First-principles data

Compound; Symmetry; System; Theory; Remark; Result; measured
cadmium diphosphide (CdP2); I4122; in the unit cell of CdAs2; HSE06; -; computed min. direct gap 1.665 eV; unstrained CdP2 (P43212): band gap 2.02 eV (single crystal, 293 K)
LaCoIrGe2; I-4m2; -; LAK; -; cell volume per atom 18.6 A^3/atom; -
SrPt3Tl2; P6/mmm; -; r²SCAN; without LO-TO splitting; highest Γ-point phonon frequency 172 cm⁻¹; -
CuTl2PSe2; I-4m2; -; optB86b-vdW; -; density of electronic states g(E) within roughly 0.2 eV on either side of the Fermi level 0.114 states/eV per atom; -